Calculated properties

a PaPb3(100) slab (space group Pm-3m, cubic) was studied in DFT (r2SCAN), where its surface energy equals 0.7 J/m2. Within Boltzmann equation in r²SCAN, AgCuZnSiTe4 (space group I-4, tetragonal) (temperature: 300) is found to have a mean lattice thermal conductivity at 300 K by the Boltzmann equation in r2SCAN of 3.18 W/(m K), a lattice thermal conductivity in its worst direction at 300 K by the Boltzmann equation in r2SCAN of 2.98 W/(m K), a ratio of the best direction's lattice thermal conductivity to the worst's at 300 K by the Boltzmann equation in r2SCAN of 1.10, a mean width of the phonons, as a share of their frequency, in r2SCAN at 300 K of 2.0 % and a share of the lattice thermal conductivity that is tunnelling between modes at 300 K by the Boltzmann equation in r2SCAN of 2.84 %. SiP2O7 (space group P6_3/m, hexagonal) was studied in hybrid DFT (HSE06), where its calculated least direct gap equals 8.19 eV. Within r²SCAN+D4, the (01-15) surface of Bi8S3 (space group R-3m) is found to have a surface energy of 0.4 J/m2. Mo3N2 (space group R-3m) was studied in DFT (r2SCAN), where its density equals 9.36 g/cm³, its energy above competing phases equals 15 meV/atom, its cohesive energy equals 5.71 eV/atom and its states at Fermi level equals 0.51 per eV per atom. When LuRu2Si2 (I4/mmm) is measured, the volume is 16.06 Å³/atom (diffraction). LuRu2Si2 (space group I4/mmm, tetragonal) was studied in DFT (r2SCAN), where its volume equals 16 Å³/atom. Within DFT (r2SCAN), CaPdIn4 (space group Cmcm, orthorhombic) is found to have a volume of 24 Å³/atom. Within QSGW, ZnAl2O4 spinel (space group Fd-3m) is found to have a calculated band gap of 8.7 eV.